Computed values

Ag₂Te₄O₁₁ (P1̄, #2) was studied in HSE06 hybrid DFT, where its calculated E_gap equals 2.81 eV.
Within r2SCAN meta-GGA, LaRb₃Te₂O₉ (P6₃/mmc, #194) is found to have a calculated E_gap of 3.60 eV.
Experimentally, Ge2SeS (alloy, Pnma) has a band gap of 1.38 eV (polarised absorption and photoreflectance). Within HSE06 hybrid DFT, Ge₂SeS (R3m, #160) is found to have a calculated E_gap of 0.69 eV.
Within r²SCAN+rVV10, C₁₀H₁₂AgF₄N₂NbO₃ (Cmme, #67) is found to have a calculated E_gap of 2.18 eV.
Within HSE06 hybrid DFT, Cu₇PSe₆ (Pna2₁, #33) is found to have a calculated E_gap of 0.75 eV.
Within HSE06 hybrid DFT, RhLaBa₃O₆ (R3̄c, #167) is found to have a calculated E_gap of 3.55 eV.
Within HSE06 hybrid DFT, Sr₄PBr₅ (C2/m, #12) is found to have a calculated E_gap of 2.79 eV.
6H-perovskite Ir₂ZnBa₃O₉ was studied in HSE06 hybrid DFT, where its calculated E_gap equals 1.01 eV.